How well do first-principles methods describe Na4IrO4 (I4/m)?

Lattice constant a. Calculations give 7.091 Å with DFT-PBEsol and 7.262 Å with DFT-PBE. In the lab it is 7.184 Å (tetragonal, 300 K, powder XRD).

Curie-Weiss temperature. Calculations give -49 K with DFT-r2SCAN. Measurements give -74 K (fitted between 100 and 400 K, from the magnetic susceptibility, on a powder).

Lattice constant c. Calculations give 4.762 Å with DFT-PBE and 4.7 Å with DFT-PBEsol. Measurements give 4.725 Å (tetragonal, 300 K, powder XRD).